Calculated properties

r2SCAN+rVV10 gives a (001)-oriented Cd2TeS surface [P-4m2, No. 115] a surface energy per unit area of 0.54 J/m².
r2SCAN gives RbNi12CuZn9Sb2 [P4mm] a formation energy from the elements of -0.23 eV per atom.
HSE06, as a correction to r2SCAN+rVV10 gives the (001) surface of K2LuHfO3N [Pnma] a HSE06 depth of the valence band maximum below the vacuum level of 1.74 eV and a HSE06 electron affinity of -2.32 eV.
r2SCAN+rVV10 gives NaCaHO [P21/m, No. 11] a bulk modulus of 56 GPa.
r2SCAN+rVV10 predicts that NaNdCoSi [P4/nmm, No. 129] has a formation energy from the elements of -0.46 eV per atom.
r2SCAN predicts that the (20-1) surface of Li6Sn8SbBr24 [C2/c] (remark: perhaps lowered by a distortion) has a surface energy per unit area of 0.09 J/m².
the study of a defect (r2SCAN+rVV10, against HSE06's band edges) gives Ga on Ge's site in Sc2Ge3Br12 [P-31m] a dopant E_form (mid-gap Fermi level) of 0.93 eV.
r2SCAN predicts that a (0001)-oriented Sc5Hg2B8 surface [R-3m, No. 166] has a DFT-r2SCAN adsorption energy of atomic oxygen of 1.63 eV.
r2SCAN gives a (015)-oriented Ta3B4 surface [Immm, No. 71] a work function φ of 4.59 eV.
r2SCAN predicts that Re14Os2Al16Si16H [P1, No. 1] (spin-unpolarized) has a crystal density of 9.91 g/cm3, an energy of cohesion of 5.67 eV per atom and a N(E_F) of 0.149 per eV per atom.
r2SCAN predicts that a neutral V(Ba) center in Ba13Au14Bi14 [P-3, No. 147] (Ba-rich limit) has a defect formation enthalpy ΔH_f of 4.03 eV.
r2SCAN predicts that Sc9Mg3O2 [P-3m1, No. 164] has a formation energy from the elements of -0.92 eV per atom.
the study of a defect (r2SCAN, against HSE06's band edges) gives a H(i) center in Ba2As7I [P213, No. 198] a defect formation energy E_f (E_F at midgap, most favorable chemical potentials) of 1.52 eV and a ΔE_form(H_i, q = +1) at the VBM of 0.38 eV.
r2SCAN gives Ti3Cr2Si3 [C2/m, No. 12] a bulk modulus of 124 GPa.
HSE06 gives α-ZnP2O6 [C2/c] a volume per atom of 11.6 Å3/atom. Measurements on it find a volume of 11.31 Å³/atom (diffraction).
HSE06 predicts that CaFe2O4-type SrSc2O4 has a calculated minimum direct band gap of 5.17 eV, a calculated energy gap including spin-orbit interaction of 5.17 eV, a crystal density of 4.61 g/cm3 and an energy relative to the most stable decomposition products of -30 meV per atom. When it is measured, the density is 4.59 g/cm³.
r2SCAN gives Ba3SrGa2Sb2O12 [R3m] a total magnetic moment per atom of 0.00 μ_B/atom.
r2SCAN predicts that ZrVZn4 [P4/mmm, No. 123] has a bulk modulus of 102 GPa.
r2SCAN predicts that PbCd2O4 [Pbam] has a bulk modulus of 137 GPa.
r2SCAN predicts that BeAl2SiO6 [P-1, No. 2] has a bulk modulus of 213 GPa.
r2SCAN gives ThFeGe2 [P21/m, No. 11] a formation energy from the elements of -0.49 eV per atom.
HSE06 gives PbZrO4 [Cmmm, No. 65] a calculated minimum direct band gap of 2.45 eV.
r2SCAN+rVV10 predicts that a (101)-oriented AgZnAuSiS4 surface [I-4, No. 82] (remark: perhaps lowered by a distortion) has a surface energy per unit area of 0.50 J/m².
r2SCAN+rVV10 predicts that ThRh2As [Pna21, No. 33] has a total magnetic moment per atom of 0.00 μ_B/atom.
r2SCAN gives LuY4Co4Al3 [Pmc21, No. 26] an energy of cohesion of 4.44 eV per atom and a N(E_F) of 0.631 per eV per atom.
G0W0 with spin-orbit coupling predicts that CdGa2Al2SiSb6 [I-42d, No. 122] has a calculated E_g of 1.04 eV.
r2SCAN gives SrSiO3 [Pm-3m, No. 221] a formation energy from the elements of -2.99 eV per atom. Measurements on SrSiO3 (C2/c) find a formation enthalpy of -1633.9 kJ/mol (298 K).
r2SCAN+rVV10 predicts that Zn2Ga2S5 [C2, No. 5] has a volume per atom of 20.4 Å3/atom.
band alignment (HSE06, as a correction to r2SCAN+rVV10) gives the (11-1) surface of MgAl2TeSe3 [Cm] (against: water) (remark: about 0.9 eV more on a face of like energy) an energy difference E_C − E(H⁺/H₂) at pH 7 (HSE06, vacuum scale) of 0.09 eV.
r2SCAN predicts that TaMoO4 [Cmmm, No. 65] has a crystal density of 7.97 g/cm3, an energy relative to the most stable decomposition products of 71 meV per atom and an energy of cohesion of 6.68 eV per atom.
r2SCAN+D4 predicts that Bi2O3 [P-4, No. 81] has an exfoliation energy per unit area of 23.7 meV/Å^2.
r2SCAN predicts that Li7SrCo10Al12 [Amm2] has a volume per atom of 14.8 Å3/atom.